{"compound": "SrMgZn2HF7", "space_group": "Amm2", "method": "mBEEF", "remark": "doubtful: it includes the strain energy of another functional's geometry", "formation energy per atom [eV/atom]": -2.8}
{"compound": "SiO2", "space_group": "P6322", "system": "+3.38% shear strain between [11-20] and [1-100]", "method": "r2SCAN+D4", "wavenumber of the lowest-lying optical phonon at the Brillouin zone centre (negative if imaginary) [cm^-1]": 18.20, "orientationally averaged refractive index in the long-wavelength limit": 1.452, "measured": "unstrained SiO2 (quartz): refractive index 1.544 (at 589 nm, uniaxial crystal)"}
{"compound": "FeCoSn4", "space_group": "I422, #97", "method": "vdW-DF-C09", "net magnetization [μB/atom]": 0.3}
{"compound": "Ti5HfSb2", "space_group": "P-4m2", "method": "r2SCAN", "formation energy per atom [eV/atom]": -0.4}
{"compound": "ordered Si0.5Ge0.5", "space_group": "Iba2, #45", "method": "LDA", "V/N [Å³/atom]": 19}
{"compound": "ordered Ga0.5Al0.5N", "space_group": "P4/mmm, #123", "method": "PBEsol", "V/N [Å³/atom]": 9}
{"compound": "AuAgIn4", "space_group": "P4/mmm, #123", "method": "SevenNet-l3i5 (machine-learned potential)", "wavenumber of the lowest-lying optical phonon at the Brillouin zone centre (negative if imaginary) [cm^-1]": 39.25}
{"compound": "Ge5Si", "space_group": "I-4m2, #119", "system": "+1.6% (001) biaxial strain, out-of-plane dimension fixed", "method": "B3PW91", "remark": "doubtful: the k-mesh, or the interpolation on it, may be too coarse", "theoretical band-gap energy [eV]": 1.1}
{"compound": "alpha-Ti", "system": "uniaxial strain ∥ [1-100]: -2.4%, transverse dimensions constant", "method": "PBEsol", "density of electronic states g(E) within roughly 0.2 eV on either side of the Fermi level [states/eV per atom]": 1.123, "average v_F [10⁵ m/s]": 2.707, "Drude ħω_p (rms average over x, y and z) [eV]": 3.997, "(ρλ)_avg over directions [10⁻¹⁶ Ω m²]": 11.05, "energy relative to the unstrained structure [meV atom⁻¹]": 6.172, "axial stress under uniaxial loading (tensile positive) [GPa]": -4.747, "measured": "unstrained Ti (P63/mmc): plasma energy 2.52 eV (Drude fit by eye to infrared optical constants)"}
{"compound": "Sc6AlGaSi4", "space_group": "C2/m", "method": "vdW-DF2", "V/N [Å³/atom]": 20}
{"compound": "Ti2TaWN2", "space_group": "P4mm, #99", "method": "LDA", "density of electronic states g(E) within roughly 0.2 eV on either side of the Fermi level [states/eV per atom]": 0.807}
{"compound": "In2GeSTe2", "space_group": "P3m1, #156", "method": "AM05", "density of electronic states g(E) within roughly 0.2 eV on either side of the Fermi level [states/eV per atom]": 0.414}